First-principles data

According to EAM (force field), L12 Ni3Fe [Pm-3m] has a volume per atom of 10.4 Å^3/atom. Measurements on Ni3Fe (Pm-3m) find a volume of 11.14 Å³/atom (diffraction).
According to SCAN, hexagonal Pd$_{6}$GeSi$_{2}$ [P-6, no. 174] has a volume per atom of 14.2 Å^3/atom.
According to PBE+D3(BJ), trigonal W$_{4}$S$_{7}$Se [P3m1, no. 156] (at 1 GPa) has a volume per atom of 17.4 Å^3/atom.
At the MACE-MPA-0 (machine-learned potential) level, monoclinic Ge$_{2}$Sb$_{2}$Se$_{5}$ [Cm, no. 8] (+1.6% biaxial strain in the (010) plane) shows a volume per atom of 29.0 Å^3/atom.
According to GFN1-xTB (tight binding), tetragonal SnSi$_{3}$ [P-4m2, no. 115] has a volume per atom of 24.1 Å^3/atom.
According to PBE, NbWGeSi3 [Cm] (at 8 GPa) has a volume per atom of 14.1 Å^3/atom.
At the PBEsol level, tetragonal LaAu$_{2}$Si$_{2}$ [I4/mmm, no. 139] (-1.5% biaxial strain in the (001) plane) shows a volume per atom of 18.7 Å^3/atom. Experimentally, unstrained LaAu2Si2 (I4/mmm) has a volume of 19.15 Å³/atom (diffraction).
At the PBE+D3 level, monoclinic Pb$_{2}$Si$_{2}$CGe$_{3}$ [Pm, no. 6] shows a volume per atom of 23.5 Å^3/atom.
At the PET-MAD-S 1.6 (machine-learned potential) level, orthorhombic InGaAsSb [Pmm2, no. 25] (-2.4% biaxial strain in the (100) plane) shows a volume per atom of 27.7 Å^3/atom.
At the LAK level, cubic Sr$_{2}$SnPbO$_{6}$ [Fm-3m, no. 225] shows a volume per atom of 14.5 Å^3/atom.
At the PBE level, tetragonal VWO$_{5}$ [I4mm, no. 107] (at 2.5 GPa) shows a volume per atom of 16.6 Å^3/atom.
At the PBEsol level, monoclinic Hf$_{2}$ZrTiO$_{8}$ [Pm, no. 6] (+4.5% biaxial strain in the (010) plane) shows a volume per atom of 11.7 Å^3/atom.